Simulation summary

HSE run on Tl2ReCl6 (Fm-3m) finished: theoretical band gap = 2.7 eV
HSE run on Mn2PdTe4 (Fd-3m) finished: theoretical band gap = 0.0 eV
r²SCAN run on RhPtSn2 (P-3m1) finished: theoretical band gap = 0.0 eV
r²SCAN run on VPtGe (P21/m) finished: theoretical band gap = 0.0 eV
HSE run on RbKOs2O8 (I-4m2) finished: theoretical band gap = 1.6 eV
r2SCAN+rVV10 run on Cs2MgSnBr6 (Fm-3m) finished: theoretical band gap = 2.7 eV
HSE run on CaVF7 (P21/m) finished: theoretical band gap = 4.4 eV
HSE run on Na2GeSe3 (P2_1/c) finished: theoretical band gap = 2.7 eV; vs measured: band gap = 2.6 eV (absorption edge in optical transmission)